We ran MS-B86bl on hexagonal CeFe2Zn3 [P6/mmm, hexagonal] (remark: doubtful: it includes the strain energy of another functional's geometry) and found that its energy of formation is -0.07 eV per atom.

When SrCaNb2O6 [Pmn21] (+1.5% uniaxial strain along [010]) is calculated with PET-OMat-S (machine-learned potential), the energy relative to the unstrained cell is 1.417 meV/atom and the uniaxial stress, positive in tension is 2.296 GPa.

When FeAl [Pm-3m] (+1.5% shear strain between [001] and [110]) is calculated with DFT-PBEsol, the density of states within about 0.2 eV of the Fermi level is 1.106 states/eV per atom, the mean Fermi velocity is 3.146 10⁵ m/s, the spin polarisation near the Fermi level is -72.45 %, the largest spin moment on one atom is 0.706 μB, the energy relative to the unstrained cell is 1.206 meV/atom and the shear stress is 2.264 GPa. Experiment gives unstrained FeAl (Pm-3m) an ordered moment of 0 μB (for Fe).

We ran DFT-PBEsol on tetragonal sodium zinc arsenate (NaZnAsO4) [I-4, tetragonal] and found that its lattice constant a is 5.102 Å, its lattice constant c is 7.775 Å, its density is 3.730 g/cm³ and its mean distance to the nearest neighbour is 1.843 Å.

We ran PET-OMAD-S+D3(BJ) (machine-learned potential) on orthorhombic Ag2GeSTe2 [Cmc21, orthorhombic] (uniaxially strained by +1.6% along [100]) and found that its volume is 25.7 Å³ per atom.

When LiMnC2O6 [R-3] is calculated with rMS-RPBEl (remark: doubtful: it includes the strain energy of another functional's geometry), the energy of formation is -1.45 eV per atom.

We ran PET-MAD-S 1.6 (machine-learned potential) on Pd5PbAs [P4/mmm] (-2.4% biaxial strain in the (001) plane, other dimensions held) and found that its energy relative to the unstrained cell is 19.12 meV/atom and its mean in-plane stress, positive in tension is -8.212 GPa.

We ran PET-OMat-S (machine-learned potential) on trigonal Cd5Hg3S8 [P3m1, trigonal] (P3m1-type order, 12% pairs of dissimilar atoms) and found that its volume is 26.5 Å³ per atom.